## CdSbAs (space group C2)
Boltzmann equation in r2SCAN+rVV10 results
coherence fraction κC/(κP + κC) at room temperature from r2SCAN BTE calculations: 4.00 %
max-to-min anisotropy ratio of the phonon thermal conductivity at room temperature from r²SCAN BTE calculations: 1.91
minimum principal component of κph(300 K) from the BTE at the r²SCAN level: 1.70 W/m-K
average phonon linewidth-to-frequency ratio at room temperature from the Boltzmann transport equation with r2SCAN: 2.60 %
average lattice thermal conductivity at room temperature (r2SCAN+rVV10): 2.22 W/m-K

## MgB2O4 (space group C2/c, monoclinic)
Boltzmann equation in r2SCAN results
coherence fraction κC/(κP + κC) at room temperature from r2SCAN BTE calculations: 2.50 %
max-to-min anisotropy ratio of the phonon thermal conductivity at room temperature from r²SCAN BTE calculations: 2.35
minimum principal component of κph(300 K) from the BTE at the r²SCAN level: 12.96 W/m-K
average phonon linewidth-to-frequency ratio at room temperature from the Boltzmann transport equation with r2SCAN: 0.88 %
r2SCAN direction-averaged lattice thermal conductivity κL at room temperature: 21.03 W/m-K

## ordered Mg0.4Cd0.2Zn0.4Se (space group Imm2, orthorhombic)
Boltzmann equation in r2SCAN results
coherence fraction κC/(κP + κC) at room temperature from r2SCAN BTE calculations: 1.86 %
max-to-min anisotropy ratio of the phonon thermal conductivity at room temperature from r²SCAN BTE calculations: 1.60
minimum principal component of κph(300 K) from the BTE at the r²SCAN level: 5.11 W/m-K
average phonon linewidth-to-frequency ratio at room temperature from the Boltzmann transport equation with r2SCAN: 1.08 %
Tr(κL)/3 at room temperature from DFT (r2SCAN) and the Boltzmann transport equation: 6.73 W/m-K
isotropically averaged lattice contribution to the thermal conductivity for a crystallite size of 20 nm at room temperature (DFT, r2SCAN): 1.9 W/m-K

## Bi2BaO6 (space group P-31m, trigonal)
Boltzmann equation in r2SCAN results
coherence fraction κC/(κP + κC) at room temperature from r2SCAN BTE calculations: 3.36 %
max-to-min anisotropy ratio of the phonon thermal conductivity at room temperature from r²SCAN BTE calculations: 1.89
minimum principal component of κph(300 K) from the BTE at the r²SCAN level: 2.61 W/m-K
average phonon linewidth-to-frequency ratio at room temperature from the Boltzmann transport equation with r2SCAN: 1.48 %
r2SCAN direction-averaged lattice thermal conductivity κL at room temperature: 4.17 W/m-K

## PdNa2C2 (space group P-3m1, trigonal)
Boltzmann equation in r2SCAN results
coherence fraction κC/(κP + κC) at room temperature from r2SCAN BTE calculations: 4.91 %
maximum-to-minimum directional phonon thermal conductivity ratio at room temperature from the r²SCAN functional: 6.7
lowest directional κL at room temperature (r2SCAN): 1.97 W/m-K
mode-averaged phonon linewidth normalized by frequency at room temperature with the r2SCAN meta-GGA: 4.5 %
Tr(κL)/3 at room temperature from DFT (r2SCAN) and the Boltzmann transport equation: 5.71 W/m-K

## spinel Ga2ZnO4 (space group Fd-3m, cubic)
Boltzmann equation in r2SCAN results
coherence fraction κC/(κP + κC) at room temperature from r2SCAN BTE calculations: 3.30 %
max-to-min anisotropy ratio of the phonon thermal conductivity at room temperature from r²SCAN BTE calculations: 1.00
minimum principal component of κph(300 K) from the BTE at the r²SCAN level: 23.68 W/m-K
average phonon linewidth-to-frequency ratio at room temperature from the Boltzmann transport equation with r2SCAN: 1.54 %
Tr(κL)/3 at room temperature from DFT (r2SCAN) and the Boltzmann transport equation: 23.68 W/m-K
measured: thermal conductivity 19.46 W/(m K) (polycrystal, 295 K)

## Sn3Se4 (space group R-3m, rhombohedral)
Boltzmann equation in r2SCAN+rVV10 results
coherence fraction κC/(κP + κC) at room temperature from r2SCAN BTE calculations: 6.28 %
average phonon linewidth-to-frequency ratio at room temperature from the Boltzmann transport equation with r2SCAN: 2.33 %

## MgCd4Te5 (space group I-4m2)
Boltzmann equation in r2SCAN+rVV10 results
coherence fraction κC/(κP + κC) at room temperature from r2SCAN BTE calculations: 2.66 %
max-to-min anisotropy ratio of the phonon thermal conductivity at room temperature from r²SCAN BTE calculations: 1.25
minimum principal component of κph(300 K) from the BTE at the r²SCAN level: 3.02 W/m-K
average phonon linewidth-to-frequency ratio at room temperature from the Boltzmann transport equation with r2SCAN: 2.18 %
average lattice thermal conductivity at room temperature (r2SCAN+rVV10): 3.52 W/m-K